Calculated properties

We ran PBEsol on Ag3 Cu1 (P6̄m2, hexagonal) and found that its bulk resistivity × MFP, basal plane is 7.831 10⁻¹⁶ Ω m², its c-axis resistivity scaling figure of merit (ρ0λ) is 8.735 10⁻¹⁶ Ω m², its isotropic Poisson ratio (VRH) is 0.364, its speed of sound (longitudinal, polycrystalline) is 4.103 km s⁻¹, its vt (polycrystal) is 1.894 km s⁻¹ and its θD from elastic constants is 254.8 K.
When Pt1 Se6 Sn1 Ti1 (R3, rhombohedral) is calculated with rSCAN (remark: doubtful: it includes the strain energy of another functional's geometry), the heat of formation is -0.66 eV per atom.
When Al1 As3 Ga3 P1 (Pmm2, orthorhombic) is calculated with r²SCAN+SOC (remark: doubtful: it includes the strain energy of another functional's geometry), the heat of formation is -0.52 eV per atom.
When Ag1 C2 Na1 (P6̄m2, hexagonal) is calculated with PBEsol, the volume is 21.8 Å³ per atom.
When I4 K1 Rb3 (Cmmm, orthorhombic) (under biaxial strain of -3% in the (001) plane, other dimensions fixed) is calculated with r²SCANh, the calculated lowest direct band-gap energy E_dir is 5.115 eV.
When Mg1 S3 Zn2 (I4̄m2, tetragonal) (+0.75% shear, axes [001] and [110]) is calculated with r2SCAN, the avg. NN distance rNN is 2.356 Å, the smallest first-neighbour distance of sulfur is 2.341 Å and the maximum first-shell S–neighbour separation r_max is 2.428 Å.
When rock-salt MgO is calculated with vdW-DF2, the volume is 10.1 Å³ per atom. Measurements on it find a volume of 9.35 Å³/atom (300 K, diffraction).
We ran r2SCAN on C1 Ge2 Si2 Sn1 (Imm2, orthorhombic) and found that its heat of formation is 0.37 eV per atom.
We ran HSE06 on Ir5 Ta3 (Amm2, orthorhombic) and found that its calculated VBM–CBM gap is 0.00 eV.
We ran HSE06 on BaSr3Ga4Si4 (P-6m2) and found that its volume is 24.7 Å³ per atom.
We ran r2SCAN on I2 K1 (R3̄m, rhombohedral) and found that its ρ is 2.863 g cm⁻³, its avg. NN distance rNN is 3.207 Å, its unit cell dimension a is 5.641 Å, its c lattice constant is 36.98 Å and its average I-site bond length (first coordination sphere) is 3.092 Å.
We ran PET-MAD-S 1.6 (machine-learned potential) on Ge3 Mo1 Si1 Ti1 (C2, monoclinic) (under biaxial strain of -0.75% in the (010) plane) and found that its lowest zone-center optical phonon frequency (negative if imaginary) is 119.9 cm⁻¹.
When Cu (Fm3̄m, cubic) is calculated with LDA, the volume is 10.9 Å³ per atom. As measured, Cu (Fm-3m) has a volume of 11.81 Å³/atom (diffraction).
When Al1 Ca3 (P6̄m2, hexagonal) is calculated with BEEF-vdW, the B0 is 20 GPa.
When ScGaN2 (R3m) is calculated with r2SCAN, the static dielectric constant κ is 11.6.
When L12 VPd₃ (+1.5% [111] uniaxial strain) is calculated with HISS (remark: not the ground state), the near-Fermi-level density of states (DOS, window half-width ≈ 0.2 eV) is 0.457 states/eV per atom, the DOS spin polarization near EF is -54.59 % and the largest atomic spin magnetic moment is 2.587 μB.
When Mg6 Nb1 Pb3 Ti2 (C2/m, monoclinic) is calculated with SevenNet-0 (machine-learned potential), the heat of formation is 0.09 eV per atom.
We ran mBEEF on I4 In1 K2 Na1 (P2/m, monoclinic) (-0.75% [010] uniaxial strain) and found that its volume is 42.7 Å³ per atom.
We ran r2SCAN on CaCu2Zn2B (P4/mmm) and found that its volume is 15.0 Å³ per atom.
When Ti4Ga3Hg (I4/mmm) is calculated with MACE-MPA-0 (machine-learned potential), the lowest zone-center optical phonon frequency (negative if imaginary) is 83.95 cm⁻¹.
When Cu3 P1 Se4 (P4̄3m, cubic) (under biaxial strain of +1% in the (001) plane, other dimensions fixed) is calculated with r2SCAN, the avg. NN distance rNN is 2.362 Å, the smallest first-neighbour distance of copper is 2.402 Å and the maximum first-shell Cu–neighbour separation r_max is 2.405 Å.
When Ni1 Sc2 Tl1 (P4/mmm, tetragonal) is calculated with MS0, the near-Fermi-level density of states (DOS, window half-width ≈ 0.2 eV) is 0.527 states/eV per atom and the average vF is 5.312 10⁵ m/s.
We ran PBEsol on O12 Ti6 W1 (R3̄, rhombohedral) and found that its lowest zone-center optical phonon frequency (negative if imaginary) is 98.07 cm⁻¹.
When C4 Ge1 Pb1 Si3 Sn1 (P1, triclinic) is calculated with HSE06, the heat of formation is 0.45 eV per atom.
When Cs2GaCl5 (I4mm) is calculated with r²SCAN+D3(BJ)-ATM, the volume is 33.8 Å³ per atom.
We ran PBEsol on Cr1 Mn2 Ni1 (Fm3̄m, cubic) (under biaxial strain of +3.6% in the (001) plane) (remark: doubtful) and found that its near-Fermi-level density of states (DOS, window half-width ≈ 0.2 eV) is 1.078 states/eV per atom, its average vF is 2.162 10⁵ m/s, its DOS spin polarization near EF is -52.37 %, its largest atomic spin magnetic moment is 2.555 μB, its total energy per atom referenced to zero strain is 14.52 meV atom⁻¹ and its mean in-plane stress σ∥ (positive = tensile) is 6.496 GPa.
When zinc-blende SiGe (F4̄3m, cubic) is calculated with PET-MAD-S 1.6 (machine-learned potential), the volume is 21.4 Å³ per atom.
We ran PBEsol on Bi1 Nb1 Ti2 (P4/mmm, tetragonal) and found that its θD from elastic constants is 335.6 K.
We ran r2SCAN on Ba1 In3 Mg1 (I4̄m2, tetragonal) (under biaxial strain of -0.5% in the (001) plane) and found that its volume is 29.3 Å³ per atom.
When GaAl4Sb5 (I-4m2) is calculated with TASK, the CBM effective mass is 0.21 m₀.
We ran LDA on B1 Ga2 In1 P4 (R3m, rhombohedral) (remark: doubtful: the gap is so narrow that the bands may be crossed or inverted) and found that its calculated lowest direct band-gap energy E_dir is 0.165 eV.
We ran r2SCAN on Mg1 N4 Sc2 Sn1 (I4̄2m, tetragonal) and found that its volume is 14.3 Å³ per atom.